Simulation summary

cubic ReO3, +0.5% strain applied along the [111] axis / DFT (r2SCAN) / ab-plane electron-phonon resistivity at 300 K: 6.029 μΩ cm / c-axis electron-phonon resistivity at 300 K: 5.936 μΩ cm / electron-phonon coupling constant λ: 0.233 / electronic mean free path ℓ at 300 K: 22.80 nm [experimental value: unstrained ReO3 (Pm-3m): resistivity = 6.95 μΩ cm (300 K), resistivity = 9.2 μΩ cm (295 K)]
Sc2Zn (I4/mmm), fixed Hf2Zn cell / DFT-PBEsol / ab-plane electron-phonon resistivity at 300 K: 98.44 μΩ cm / c-axis electron-phonon resistivity at 300 K: 97.57 μΩ cm / electron-phonon coupling constant λ: 0.957 / electronic mean free path ℓ at 300 K: 1.715 nm
BaMg2Cu (R3m) / DFT (r2SCAN) / ab-plane electron-phonon resistivity at 300 K: 23.79 μΩ cm / c-axis electron-phonon resistivity at 300 K: 64.05 μΩ cm / electron-phonon coupling constant λ: 0.485 / electronic mean free path ℓ at 300 K: 5.639 nm
TaWCN (P-6m2) / DFT (r2SCAN) (remark: doubtful) / ab-plane electron-phonon resistivity at 300 K: 23.36 μΩ cm / c-axis electron-phonon resistivity at 300 K: 129.1 μΩ cm / electron-phonon coupling constant λ: 0.175 / electronic mean free path ℓ at 300 K: 14.56 nm
HfV3Si2C2 (P3m1) / DFT (r2SCAN) / ab-plane electron-phonon resistivity at 300 K: 38.08 μΩ cm / c-axis electron-phonon resistivity at 300 K: 72.35 μΩ cm / electron-phonon coupling constant λ: 0.547 / electronic mean free path ℓ at 300 K: 5.056 nm
NbPdGe (P-62m) / DFT-PBEsol (remark: doubtful) / ab-plane electron-phonon resistivity at 300 K: 294.8 μΩ cm / c-axis electron-phonon resistivity at 300 K: 157.2 μΩ cm / electron-phonon coupling constant λ: 1.316 / electronic mean free path ℓ at 300 K: 0.972 nm
RuCo2NiSi8 (P4/mmm), +2% (001) biaxial strain / DFT-PBEsol / ab-plane electron-phonon resistivity at 300 K: 38.85 μΩ cm / c-axis electron-phonon resistivity at 300 K: 45.40 μΩ cm / electron-phonon coupling constant λ: 1.173 / electronic mean free path ℓ at 300 K: 3.397 nm
PtCoO2 delafossite / DFT (r2SCAN) / ab-plane electron-phonon resistivity at 300 K: 2.358 μΩ cm / c-axis electron-phonon resistivity at 300 K: 5066 μΩ cm / electron-phonon coupling constant λ: 0.067 / electronic mean free path ℓ at 300 K: 64.63 nm [experimental value: resistivity = 1.8 μΩ cm (delafossite 3R, single crystal, in the basal plane, 295 K, electrical transport), resistivity = 2.1 μΩ cm (delafossite, single crystal, in the basal plane, 295 K, four-probe a.c. transport)]